perovskite BaZrS3 (Pnma) / r2SCAN (remark: without LO-TO splitting) / highest Γ-point phonon frequency: 422 1/cm
Sr2PbMoO6 (C2/m) / r2SCAN (remark: without LO-TO splitting) / highest Γ-point phonon frequency: 747 1/cm
YP₂O₆F (I2₁2₁2₁, #24) / r2SCAN (remark: without LO-TO splitting) / highest Γ-point phonon frequency: 1318 1/cm
Tb₂Mg₃Si₃O₁₂ (I4₁/acd, #142) / r2SCAN (remark: without LO-TO splitting) / highest Γ-point phonon frequency: 1017 1/cm
NaZnZr₂F₁₁ (C2/m, #12) / r2SCAN (remark: without LO-TO splitting) / highest Γ-point phonon frequency: 631 1/cm
trigonal potassium hexafluorogermanate / r²SCAN+rVV10 (remark: without LO-TO splitting) / highest Γ-point phonon frequency: 617 1/cm; vs lab value: highest zone-centre phonon 630 cm⁻¹ (powder, Raman)
Cs₂ZnF₄ (Pnma, #62) / r2SCAN (remark: without LO-TO splitting) / highest Γ-point phonon frequency: 497 1/cm
BaHSBr (P6₃mc, #186) / r²SCAN+rVV10 (remark: without LO-TO splitting) / highest Γ-point phonon frequency: 2698 1/cm